Simulation summary

* TaO<sub>2</sub>H (space group P4/mmm): revPBE average electron effective mass 0.50 m_e
* Ga<sub>2</sub>InN<sub>3</sub> (space group I-4m2), uniaxially strained by +1% along [001]: PBEsol average electron effective mass 0.08 m_e
* alpha-Si<sub>3</sub>N<sub>4</sub>, uniaxially strained by -1.5% along [0001]: PBEsol average electron effective mass 0.68 m_e [observed: Si3N4 (amorphous): electron mass 0.5 m_e (film, approximate value)]
* ordered Ga<sub>0.625</sub>Al<sub>0.375</sub>Se (space group P3m1), (0001) plane strained biaxially by -2%: PBE+D3(BJ) average electron effective mass 0.52 m_e
* Mg2CdCaTe4 (space group Cm): PBEsol average electron effective mass 0.18 m_e
* Al4TeSe2S (space group P3m1): vdW-DF-cx average electron effective mass 0.46 m_e
* α-Ga<sub>2</sub>O<sub>3</sub> (space group R-3c), uniaxially strained by +1.5% along [1-100]: LDA average electron effective mass 0.23 m_e [observed: Ga2O3 (alpha (corundum, rhombohedral), R-3c): electron mass 0.316 m_e (film, along c, infrared ellipsometry)]
* ordered Al<sub>0.375</sub>Ga<sub>0.625</sub>N (space group Pmm2): rev-vdW-DF2 average electron effective mass 0.22 m_e
* ordered Ca<sub>0.5</sub>Sr<sub>0.5</sub>SnO<sub>3</sub> (space group P4/mmm), at a pressure of 6 GPa: PBE average electron effective mass 0.24 m_e
* ordered ZnSn<sub>0.5</sub>Ge<sub>0.5</sub>O<sub>3</sub> (space group R3): LDA average electron effective mass 0.20 m_e
* RbPbI2Br (space group Pmmm): SCAN average electron effective mass 0.24 m_e
* Pb2SiN2Cl2 (space group C2/m): rVV10 average electron effective mass 0.54 m_e
* AlB4N5 (space group R3m): PBEsol average electron effective mass 0.50 m_e
* ordered Sn<sub>0.25</sub>Ge<sub>0.25</sub>Si<sub>0.5</sub>O<sub>2</sub> (space group P3m1): SCAN average electron effective mass 0.60 m_e
* SnPdTh (space group F-43m): PBEsol average electron effective mass 0.23 m_e
* BiLiO<sub>3</sub> (space group R-3c): r²SCAN average electron effective mass 0.58 m_e